Fe7Al12 (space group P-1) was studied in r2SCAN meta-GGA, where its mean energy of a set of vacancies equals 1.19 eV.

Mg6Ir (space group Cmcm) was studied in r2SCAN meta-GGA, where its bulk modulus equals 57 GPa.

Within HSE06 hybrid DFT, H3AsO3 (space group R3) is found to have a net moment of 0.0 μB/atom.

BiGa2S4 (space group P4/nnc) was studied in r²SCAN+rVV10, without spin-orbit coupling, at 300 K, where its density-of-states mass of the electrons equals 8.24 mₑ and its density-of-states mass of the holes equals 4.04 mₑ.

Within r2SCAN meta-GGA, rock-salt ZnS (space group Fm-3m) is found to have a density of 4.99 g/cm³, an energy above competing phases of 311 meV/atom and a cohesive energy of 2.88 eV/atom. As measured, ZnS (hexagonal, P63mc) has a density of 4.09 g/cm³. As measured, ZnS (phase not stated) has a cohesive energy of 3.18 eV per atom (printed per chemical bond, four bonds per atom pair).

Within r²SCAN+rVV10, LiPdSn2 (space group Fm-3m) is found to have a net moment of 0.0 μB/atom.

Pb27Ti2RuO33 (space group P1) was studied in r²SCAN+rVV10 (remark: the magnetic order is undecided), where its net moment equals 0.0 μB/atom.

Within r2SCAN meta-GGA, SnTaS2 (space group P63/mmc) is found to have a net moment of 0.0 μB/atom.

Within G₀W₀@r²SCAN, defect chalcopyrite ZnGa2Se4 (space group I-4) is found to have a calculated band gap by G0W0 of 2.95 eV. Experiment gives it a band gap of 2.47 eV (powder, 295 K, diffuse reflectance).

beta-Ag2CO3 was studied in r2SCAN meta-GGA, where its depth of the self-trapped hole's level equals 0.67 eV and its hole self-trapping energy equals 0.111 eV.

Within r2SCAN meta-GGA, the (312) La20Ag3CuS32 surface (space group I-4) is found to have a surface energy of 0.6 J/m2.

La4Mg3Ag10 (space group Cmce) was studied in r2SCAN meta-GGA, where its net moment equals 0.0 μB/atom.